{"formula": "TaCo2Ga", "sg": "Fm-3m", "xc": "r2SCAN meta-GGA", "a [angstrom]": 5.912, "calculated density [g/cm3]": 11.85, "⟨d_NN⟩ [angstrom]": 2.560, "shortest bond length from Ta to its first coordination sphere [angstrom]": 2.560, "longest Ta bond length in the first coordination shell [angstrom]": 2.560, "experiment": "a = 5.923 Å (Cu2MnAl type)"}
{"formula": "Cu3AsTe4", "sg": "I-42m", "xc": "HISS", "D(E) averaged from about 0.2 eV below to about 0.2 eV above E_F [states/eV per atom]": 0.086}
{"formula": "Ge2SiC", "sg": "Pmm2", "case": "+3% biaxial strain in the (001) plane, other dimensions held", "xc": "HSE06 hybrid DFT", "D(E) averaged from about 0.2 eV below to about 0.2 eV above E_F [states/eV per atom]": 0.189, "Fermi velocity averaged over the Fermi surface [10⁵ m/s]": 9.518}
{"formula": "NOCl", "sg": "P21/c", "case": "at 4 GPa", "xc": "r²SCAN+D3(BJ)", "atomic volume [A^3/atom]": 16}
{"formula": "Pd2AgZn", "sg": "Fm-3m", "case": "under 16 GPa pressure", "xc": "r2SCAN meta-GGA", "D(E) averaged from about 0.2 eV below to about 0.2 eV above E_F [states/eV per atom]": 0.160, "Fermi velocity averaged over the Fermi surface [10⁵ m/s]": 10.79}
{"formula": "PdNi5", "sg": "Cmmm", "xc": "r2SCAN meta-GGA", "net magnetic moment μ [μB per atom]": 0.7}
{"formula": "VRhSn", "sg": "F-43m", "xc": "r2SCAN meta-GGA", "remark": "without LO-TO splitting", "top zone-centre optical mode [cm^-1]": 228}
{"formula": "Ir2Ag3", "sg": "R-3m", "xc": "SevenNet-l3i5 (machine-learned potential)", "Voigt–Reuss–Hill shear modulus [GPa]": 38.31, "modulus of elasticity (Hill average) [GPa]": 106.0, "C11 [GPa]": 287.9, "C12 [GPa]": 153.7, "C13 [GPa]": 99.60, "C33 [GPa]": 168.9}
{"formula": "ordered Mg0.5Cd0.5S0.25Te0.75", "sg": "Cm", "case": "-2.4% (001) biaxial strain", "xc": "PET-MAD-S 1.6 (machine-learned potential)", "strain energy [meV per atom]": 6.052, "average in-plane stress (tensile positive) [GPa]": -1.296}
{"formula": "CuPS3", "sg": "P4_2/mnm", "xc": "SCAN+rVV10", "atomic volume [A^3/atom]": 20}
{"formula": "SrScZn2Ga2", "sg": "P-3m1", "case": "on the lattice of SrYZn2Ga2", "xc": "DFT (PBEsol)", "⟨d_NN⟩ [angstrom]": 2.774, "average Sc-site bond length (12 nearest neighbors) [angstrom]": 2.939}
{"formula": "Cu3AuZn4", "sg": "P4/mmm", "case": "on the lattice of Pt3AuZn4", "xc": "HSE06 hybrid DFT", "D(E) averaged from about 0.2 eV below to about 0.2 eV above E_F [states/eV per atom]": 0.245}
{"formula": "MgPbF6", "sg": "Fm-3m", "xc": "r2SCAN meta-GGA", "remark": "doubtful", "reciprocal of the direction-averaged inverse hole effective mass [m0]": 2.959}
{"formula": "GeGa4STe6", "sg": "P-3m1", "xc": "rVV10", "enthalpy of formation [eV atom⁻¹]": -0.2}
{"formula": "NiCuPb2", "sg": "P-3m1", "xc": "GAM", "remark": "without LO-TO splitting", "top zone-centre optical mode [cm^-1]": 165}
{"formula": "Sr3LaY3O9", "sg": "R3", "xc": "DFT (PBEsol)", "Voigt–Reuss–Hill shear modulus [GPa]": 31.19, "modulus of elasticity (Hill average) [GPa]": 85.72, "C11 [GPa]": 180.7, "C12 [GPa]": 93.62, "C13 [GPa]": 66.68}
{"formula": "Tl2Ga2S3Te", "sg": "P3m1", "case": "at 1 GPa", "xc": "r²SCAN+D3(BJ)", "theoretical band gap [eV]": 0.3}
{"formula": "CsGaNH", "sg": "P3m1", "xc": "HSE06 hybrid DFT", "theoretical band gap [eV]": 2.0}
{"formula": "CuGaAl", "sg": "F-43m", "xc": "r2SCAN meta-GGA", "a [angstrom]": 5.718, "calculated density [g/cm3]": 5.694, "⟨d_NN⟩ [angstrom]": 2.476}
{"formula": "BaHfPb2O6", "sg": "P4mm", "xc": "r2SCAN meta-GGA", "enthalpy of formation [eV atom⁻¹]": -2.3}
{"formula": "WSe3", "sg": "Imma", "xc": "DFT-LDA", "D(E) averaged from about 0.4 eV below to about 0.4 eV above E_F [states/eV per atom]": 0.540}
{"formula": "TiIrMgAl", "sg": "F-43m", "xc": "PET-OMat-S (machine-learned potential)", "atomic volume [A^3/atom]": 15}
{"formula": "BaSiSe3", "sg": "C2/m", "xc": "revM11", "theoretical direct band gap [eV]": 7.977}
{"formula": "ordered ScRhTe0.75S0.25", "sg": "P-43m", "xc": "PET-OMat-S (machine-learned potential)", "Voigt–Reuss–Hill shear modulus [GPa]": 51.94, "modulus of elasticity (Hill average) [GPa]": 135.8, "maximum phonon frequency at Γ (simulation cell) [cm^-1]": 261.6, "mixing energy relative to ScRhTe and ScRhS in the F-43m structure [meV per atom]": 28.80, "Hill-averaged Poisson ratio": 0.307, "v_L (polycrystal) [km s⁻¹]": 5.194}
{"formula": "Cs3KLi2P2", "sg": "Pm", "case": "+3.38% shear strain between [001] and [010]", "xc": "r2SCAN meta-GGA", "static ε_r": 14}
{"formula": "SnHfSiGeO7", "sg": "P1", "case": "-1.2% uniaxial strain along [001]", "xc": "sX-LDA", "theoretical direct band gap [eV]": 3.850}
{"formula": "TaV3Si2C2", "sg": "P3m1", "xc": "HSE06 hybrid DFT", "lowest ω_opt(Γ) (< 0 if imaginary) [cm^-1]": 122.2}
{"formula": "Ag2CdSiTe4", "sg": "I-42m", "xc": "SevenNet-l3i5 (machine-learned potential)", "remark": "without LO-TO splitting", "top zone-centre optical mode [cm^-1]": 321}
{"formula": "Ba2SrS3", "sg": "P-3m1", "xc": "DFT (PBEsol)", "bulk modulus B [GPa]": 48}
{"formula": "Au3Pd", "sg": "P6_3/mmc", "xc": "DFT (PBEsol)", "enthalpy of formation [eV atom⁻¹]": -0.1, "experiment": "Au3Pd (alloy, Fm-3m): formation enthalpy -32 kJ/mol, or -0.082 eV/atom (298 K, direct reaction calorimetry)"}
{"formula": "Li2CdSnS4", "sg": "I-42m", "case": "+3% (001) biaxial strain", "xc": "RS-DDH", "theoretical direct band gap [eV]": 3.156, "experiment": "unstrained Li2CdSnS4 (Pmn21): band gap 3.26 eV (powder, diffuse reflectance)"}
{"formula": "CsRbThPbS4", "sg": "P2/m", "xc": "r²SCAN+SOC", "electron band mass [m0]": 0.76}